DFT results

Q: What does MACE-MPA-0 (machine-learned potential) give for cubic CsO$_4$Cl(001) surface (d$_{slab}$ = 12.1 Å)?
A: The surface energy γ is 0.07 J/m^2.

Task: estimate the PBE result for tetragonal SrHfO$_3$(100) surface (d$_{slab}$ = 5.7 Å).
Answer: E$_{vac}$ − E$_{CBM}$ 1.61 eV

Task: estimate the PBE result for Sb at the Sn position in Na$_6$ZnSn$_2$ (C2/m, monoclinic) (12.5% Sb substitution).
Answer: mean density of states in a window of roughly ±0.4 eV centred on E$_F$ 0.188 states/eV per atom

Q: What does PBEsol give for Pd$_4$Co$_2$Si$_3$(010) surface (Amm2, orthorhombic) (d$_{slab}$ = 10.3 Å)?
A: The mean density of states in a window of roughly ±0.2 eV centred on E$_F$ is 0.659 states/eV per atom, the spin polarization ratio near the Fermi energy is -37.55 % and the maximum local spin moment is 0.766 μB.

Task: estimate the HSE06@PBE result for the (11-20) surface of SnGeSTe (R3m) (6.2 Å film).
Answer: E$_{vac}$ − E$_{CBM}$ 3.94 eV

Task: estimate the PBEsol+D3(BJ) result for Sn at the Sb position (site 4 of 4) in In$_5$PSb$_4$ (R3m, rhombohedral) (substitution level 1/12).
Answer: mean density of states in a window of roughly ±0.4 eV centred on E$_F$ 0.136 states/eV per atom

In the lab, CoSi2 (Fm-3m) shows a work function of 4.77 eV (photoemission in ultrahigh vacuum).
Task: estimate the PBEsol result for the (110) surface of fluorite-type CoSi2 (Fm-3m) (7.5 Å film).
Answer: vacuum work function 5.03 eV

Task: estimate the HSEsol result for the (001) surface of monoclinic HfO2 (P21/c) (10.3 Å film).
Answer: valence band maximum below the vacuum level 8.26 eV

Q: What does PBE give for MgHf$_2$O$_5$(001) surface (Cmcm, orthorhombic) (d$_{slab}$ = 10.5 Å)?
A: The E$_{vac}$ − E$_{CBM}$ is 1.93 eV.

Task: estimate the PBE result for a neutral In vacancy in CuAgIn$_2$S$_4$ (P$\bar{4}$m2, tetragonal) (32-atom supercell).
Answer: calculated max. energy gap near E$_F$ 0.315 eV and calculated energy of the lowest unoccupied state relative to the highest occupied state 0.000 eV

Task: estimate the r²SCAN+SOC result for LaPtIn(10$\bar{1}$0) surface (P$\bar{6}$2m, hexagonal) (d$_{slab}$ = 6.7 Å) (remark: doubtful: it includes the strain energy of another functional's geometry).
Answer: surface energy γ 1.17 J/m^2

Q: What does r2SCAN give for HfZr$_3$CN$_3$ (Pmmm, orthorhombic)?
A: The unit cell dimension a is 3.258 Å, the lattice constant b is 4.593 Å and the c-axis lattice parameter is 6.527 Å.

Q: What does PBEsol give for LaNiBN(001) surface (P4/nmm, tetragonal) (d$_{slab}$ = 14.9 Å)?
A: The vacuum work function is 2.23 eV.

Task: estimate the SevenNet-0 (machine-learned potential) result for TiWGe$_2$Si$_2$(110) surface (F222, orthorhombic) (d$_{slab}$ = 4.1 Å).
Answer: surface energy γ 1.49 J/m^2

Task: estimate the PBE result for Sn at the Si position (6-fold site) in GeSi$_5$N$_8$ (R$\bar{3}$m, rhombohedral) (substitution level 1/10).
Answer: calculated max. energy gap near E$_F$ 1.765 eV and calculated energy of the lowest unoccupied state relative to the highest occupied state 1.765 eV

Task: estimate the PBEsol result for AgHgAsS3 (Cc) (remark: doubtful).
Answer: reciprocal of the direction-averaged inverse hole effective mass 0.808 m_e

Task: estimate the PBE result for La3ScGe4Si4 (C222).
Answer: mean density of states in a window of roughly ±0.4 eV centred on E$_F$ 0.420 states/eV per atom

Task: estimate the PBEsol result for BaPb$_3$(0001) surface (R$\bar{3}$m, rhombohedral) (d$_{slab}$ = 5.7 Å).
Answer: mean nearest-neighbour distance 3.305 Å, separation of the film's two opposite outermost atomic planes 3.527 Å and shortest interatomic contact 3.181 Å

Q: What does PBE+D3(BJ) give for Bi at the Se position in Re$_2$S$_3$Se (Pm, monoclinic) (substitution level 1/4)?
A: The mean density of states in a window of roughly ±0.4 eV centred on E$_F$ is 0.313 states/eV per atom.

Task: estimate the r2SCAN result for CoNiGeSi (Pmn2$_1$, orthorhombic).
Answer: mean density of states in a window of roughly ±0.2 eV centred on E$_F$ 0.356 states/eV per atom

Q: What does PBE give for ZnCdO$_2$ (P4/mmm, tetragonal) (remark: doubtful: the cell and its end members may not have kept one structure)?
A: The ΔH$_{mix}$ relative to CdO (Fm$\bar{3}$m) and ZnO (Fm$\bar{3}$m) is 101.8 meV per atom.

Q: What does RPBE give for Sc$_5$InN$_6$(100) surface (C2/m, monoclinic) (d$_{slab}$ = 4.8 Å) (remark: doubtful: it includes the strain energy of another functional's geometry)?
A: The surface energy γ is 2.83 J/m^2.

Task: estimate the PBE result for the (100) surface of MoPt2-type VPt2 (Immm) (9.6 Å film).
Answer: vacuum work function 4.68 eV

Task: estimate the PBEsol result for Cu$_2$ClBr (Pmc2$_1$, orthorhombic).
Answer: atomic volume 20.1 Å^3/atom

Task: estimate the PBE result for a neutral S vacancy in a sheet of WS$_2$ (supercell of 36 atoms at an in-plane biaxial strain of +1.2%).
Answer: E$_{vac}$ − E$_{CBM}$ 4.37 eV

In experiments on Si0.5Ge0.5 (alloy, amorphous), the optical gap is 1.45 eV (film, hydrogenated a-Si,Ge:H, about 50 at.% Ge, glow discharge, Tauc plot).
Q: What does HSE06 give for SiGe (P1, triclinic)?
A: The calculated max. energy gap near E$_F$ is 1.185 eV and the calculated energy of the lowest unoccupied state relative to the highest occupied state is 1.185 eV.

Task: estimate the HSE06@PBE result for 3R-MoSSe.
Answer: calculated minimum direct band gap 2.140 eV

Task: estimate the AM05 result for a neutral Si vacancy (site 2 of 2) in Nb$_2$Si$_3$C$_5$ (Cm, monoclinic) (30-atom cell, chemical potentials of the pure elements) (remark: doubtful: it includes the strain energy of another functional's geometry).
Answer: defect formation enthalpy ΔH$_f$ 2.25 eV

Task: estimate the LDA result for a 2D form of rhombohedral InSe (3L).
Answer: electron effective mass 0.14 m_e

Q: What does PBEsol give for ScInGa$_3$AlN$_6$ (Cm, monoclinic)?
A: The ΔH$_{mix}$ relative to In$_2$Ga$_3$AlN$_6$ (Cm) and Sc$_2$Ga$_3$AlN$_6$ (Cm) is -8.306 meV per atom.

Task: estimate the PBEsol+D3(BJ) result for AlGa$_2$B$_3$N$_3$P$_3$ (P$\bar{6}$2m, hexagonal).
Answer: calculated band gap 0.00 eV

Q: What does PBEsol give for Se at the As position (site 3 of 5) in In$_4$GaAs$_5$ (R3m, rhombohedral) (substitution level 1/20)?
A: The unit cell dimension a is 4.271 Å, the c-axis lattice parameter is 52.07 Å, the avg. dopant–NN distance (4 neighbors) is 2.692 Å and the relative change in mean atomic volume is 0.948 %.